DFT results

Calculations on GaIn3SSe3 (P3m1, No. 156) (+1.6% equibiaxial strain in (0001)) with PBE+D3(BJ) yield a strain perpendicular to the (0001) plane of -1.089 %.
Calculations on alumina (Al2O3) (P3_121, No. 152) with GLLB-SC yield an electron effective mass of 0.47 m0.
Calculations on C2TaTi (R-3m, No. 166) with DFT (PBE) yield a ΔE_f of -0.82 eV atom⁻¹.
Calculations on rubidium tetrafluoroborate (RbBF4) (Cmcm, No. 63) with SevenNet-0+D3(BJ) (machine-learned potential) yield a compression modulus of 15 GPa.
With LDA (VWN), we obtain for WMoTe4 (P-6m2) (remark: doubtful) an orientationally averaged effective hole mass (harmonic average) of 0.544 m0.
Calculations on MgZnO2 (P3m1) (+0.5% biaxial strain in the (0001) plane) with HSE06@PBE yield a calculated lowest direct bandgap of 3.700 eV. When MgZnO2 (alloy, P63mc) is measured, the band gap is 4.5 eV (film).
Calculations on Mg2ZnO3 (P-3m1) with HSE06@PBE yield a calculated lowest direct bandgap of 5.083 eV.
Calculations on β-NaFeO2-type zinc germanium nitride with DFT (PBE) yield a maximum distance from N to its first-shell neighbors of 2.070 angstrom.
With DFT (PBEsol), we obtain for Au4Ga6Rb (P-6m2, No. 187) a ΔE_f of -0.26 eV atom⁻¹.
With DFT (PBEsol), we obtain for Ba2O6RuTa (P4/mmm, No. 123) (+3% (001) biaxial strain, out-of-plane dimension fixed) a net spin moment of 0.13 μB per atom.
With HSE06@PBE, we obtain for LaLuY2O6 (Pm) a calculated lowest direct bandgap of 5.843 eV.
Calculations on MnO3Sb (I4mm, No. 107) with rev-vdW-DF2 yield a volume per atom of 12.3 Å³/atom.
Calculations on Al2FeMnSn2 (P-4m2, No. 115) (-1.2% equibiaxial strain in (001)) with r2SCAN+rVV10 yield a net spin moment of 0.71 μB per atom.
With DFT-LDA, we obtain for gallium telluride (GaTe) (P6_3/mmc, No. 194) (at the lattice parameters of GaSe) a frequency of the lowest Γ-point optical mode (negative values denote imaginary frequencies) of 32.74 1/cm.
With DFT (PBEsol), we obtain for TiNbCo4 (R-3m) (+0.75% shear strain between [1-100] and [0001]) a calculated electronic band gap of 0.00 eV.
With PBE+SOC, we obtain for a 2D sheet of GeSnTe2 (remark: doubtful) an ionization energy of 3.82 eV.
Calculations on CuSn2ZnO4 (P4/nmm) with PBE+D3(BJ) yield a calculated electronic band gap of 0.00 eV.
Calculations on GeO6SnZn2 (R3, No. 146) (+1.6% equibiaxial strain in (10-10)) with DFT (PBEsol) yield a strain energy E_s of 5.037 meV atom⁻¹ and an average in-plane normal stress (+ tensile, − compressive) of 5.006 GPa.
Calculations on SSeZn2 (P-4m2, No. 115) (+1.5% equibiaxial strain in (001)) with GW (G0W0@LDA) yield a calculated electronic band gap of 2.24 eV.
With PET-OMAD-S (machine-learned potential), we obtain for hcp cadmium (P6_3/mmc, No. 194) (-4.5% equibiaxial strain in (0001)) a volume per atom of 20.4 Å³/atom. Measurements on unstrained Cd (P63/mmc) find a volume of 21.59 Å³/atom (diffraction).
Calculations on wurtzite aluminum antimonide (P6_3mc, No. 186) (-2% equibiaxial strain in (10-10)) with DFT (PBE) (remark: doubtful) yield a total (electronic + ionic) dielectric constant of 12.8. In the lab, unstrained AlSb (F-43m) shows a static permittivity of 12.04.
Calculations on Nb2Ru5Ta2Ti (P4/mmm, No. 123) (+1.5% equibiaxial strain in (001)) with r2SCAN meta-GGA yield an electronic DOS in a window of about ±0.2 eV centered on the Fermi energy of 0.918 states/eV per atom, a strain energy E_s of 7.256 meV atom⁻¹ and an average in-plane normal stress (+ tensile, − compressive) of 4.970 GPa.
Calculations on TiSnO4 (R-3m) with DFT (PBEsol) yield a ΔE_f of -2.21 eV atom⁻¹.
Calculations on IMgS2Sc (I-4m2, No. 119) (+0.75% equibiaxial strain in (001)) with r2SCAN meta-GGA yield a volume per atom of 27.1 Å³/atom.